First-principles data

When Mo₂SSe₂Te (P3m1) (-1.6% biaxial strain in the (0001) plane) is calculated with PBE0@PBE, the theoretical minimum direct band gap is 2.252 eV.
We ran GGA-PBEsol on AuPbO₂ (P6₃/mmc) and found that its mean density of states in a window of roughly ±0.2 eV centred on E_F is 0.361 states/eV per atom.
We ran GGA-PBE on a two-dimensional structure of YZrCl₂ (+3.6% biaxial strain in its plane) and found that its mean density of states in a window of roughly ±0.2 eV centred on E_F is 0.915 states/eV per atom, its strain energy per atom is 21.57 meV atom⁻¹ and its avg. in-plane σ_2D (tension > 0) is 3.235 N/m.
When Mg4ReN4 (P-43m) is calculated with PET-OMat-S (machine-learned potential), the volume per atom is 12.8 A^3/atom.
We ran PBEsol+D3(BJ) on cinnabar (mercuric sulfide) and found that its hole effective mass m_h* harmonically averaged over directions is 0.759 m_e.
We ran AM05 on CoFe (Pmm2) and found that its mean density of states in a window of roughly ±0.2 eV centred on E_F is 0.950 states/eV per atom, its spin polarization P close to the Fermi level is -65.36 % and its largest local spin magnetic moment μ_spin is 2.605 μB. When CoFe (Pm-3m) is measured, the ordered moment is 2.9 μB (for Fe, ordered alloy, neutron diffraction and magnetometer).
When LaN (Fm-3m) (on the lattice of PrN) is calculated with MACE-MPA-0 (machine-learned potential), the B_0 is 158 GPa. As measured, LaN (rocksalt (B1), Fm-3m) has a bulk modulus of 135 GPa (powder, 300 K, high-pressure XRD).
We ran GGA-PBE on TiPtSi₂ (Pmn2₁) and found that its mean density of states in a window of roughly ±0.2 eV centred on E_F is 0.427 states/eV per atom.
We ran r²SCAN on Ag (elemental silver) and found that its B_0 is 104 GPa. Experimentally, it has a bulk modulus of 105 GPa (adiabatic).
When Pb2STe (P4/mmm) is calculated with r²SCAN, the lattice parameter a is 4.446 Å, the c is 6.293 Å, the mass per unit volume is 7.662 g/cm^3 and the average nearest-neighbor distance is 3.144 Å.
We ran MACE-MPA-0 (machine-learned potential) on PdAu₂Sn (P3m1) (at 8 GPa) and found that its volume per atom is 18.0 A^3/atom.
We ran PET-OMAD-S (machine-learned potential) on CdZn₅Se₆ (P3m1) and found that its single-crystal elastic constant C44 is 21.37 GPa.
We ran rVV10 on FeGa₄ (Im-3m) (remark: doubtful) and found that its mean density of states in a window of roughly ±0.4 eV centred on E_F is 0.784 states/eV per atom.
We ran AM05 on Ge₃Hf₃N₈ (Pm) (remark: doubtful: it includes the strain energy of another functional's geometry) and found that its formation energy per atom is -0.72 eV per atom.
We ran GGA-PBEsol on TiSi (titanium monosilicide) (Cmmm) (+1% biaxial strain in the (100) plane) and found that its theoretical band gap E_g is 0.00 eV. Experimentally, unstrained TiSi (Pnma) has a band gap of 0 eV (metallic, no gap).
We ran GFN1-xTB (tight binding) on ordered Ge₀.₅Si₂.₅N₄ (Pm) (-1% uniaxial strain along [100]) and found that its m_e* is 0.85 m_e.
When GaYN₂ (P3m1) is calculated with GGA-PBE, the volume per atom is 15.3 A^3/atom.
When WMoSe₂Te₂ (P-6m2) is calculated with r2SCAN+rVV10, the theoretical minimum direct band gap is 0.568 eV.
When ordered Ge₀.₇₅Si₀.₂₅ (P-3m1) (+2% biaxial strain in the (11-20) plane) is calculated with r²SCAN, the strain energy per atom is 10.16 meV atom⁻¹ and the average in-plane normal stress (+ tensile, − compressive) is 3.599 GPa.
When Ga₂AlAs₂Sb (P3m1) (+1.5% uniaxial strain along [11-20]) is calculated with DFT-LDA, the volume per atom is 24.3 A^3/atom.
When IrCo₂Al (Immm) is calculated with GGA-PBEsol, the maximum first-shell Al–neighbour separation r_max is 2.490 Å.
We ran LAK on Hf2Ti3O10 (C2/m) (remark: doubtful: it includes the strain energy of another functional's geometry) and found that its formation energy per atom is -3.37 eV per atom.
We ran r2SCAN+D4 on ordered Al₀.₇₅Ga₀.₂₅P (P-43m) (+0.8% biaxial strain in the (111) plane) and found that its hole effective mass m_h* harmonically averaged over directions is 0.330 m_e.
When Ga2PCl (R3m) is calculated with rSCAN (remark: doubtful: it includes the strain energy of another functional's geometry), the formation energy per atom is -0.40 eV per atom.
When sulvanite-type Cu3TaSe4 (P-43m) is calculated with GGA-PBE, the volume per atom is 23.6 A^3/atom.
When CdHg₂S₃ (Cm) is calculated with PET-OMAD-S (machine-learned potential), the formation energy per atom is -0.33 eV per atom.
We ran r2SCAN+rVV10 on VFeP₂S₆ (C2) (remark: doubtful: it includes the strain energy of another functional's geometry) and found that its formation energy per atom is -0.66 eV per atom.
We ran MACE-MPA-0 (machine-learned potential) on MgGeCSe (R3m) (remark: without LO-TO splitting) and found that its maximum zone-center phonon frequency (no LO-TO splitting) is 604 cm-1.
We ran PBE+D3 on Sr₂ZnP₂ (Ibam) and found that its hole effective mass m_h* harmonically averaged over directions is 0.413 m_e.
We ran GGA-PBE on YAl₂GaN₄ (Cmmm) (+1.5% biaxial strain in the (010) plane) and found that its strain energy per atom is 2.932 meV atom⁻¹ and its average in-plane normal stress (+ tensile, − compressive) is 2.960 GPa.
We ran MACE-MPA-0 (machine-learned potential) on KInOSe (Pmm2) (remark: without LO-TO splitting) and found that its maximum zone-center phonon frequency (no LO-TO splitting) is 370 cm-1.
We ran DFT-LDA on ordered Ge₀.₃Si₀.₇ (Cm) (+3% shear strain between [001] and [010]) and found that its strain energy per atom is 3.139 meV atom⁻¹ and its stress in shear is 1.645 GPa.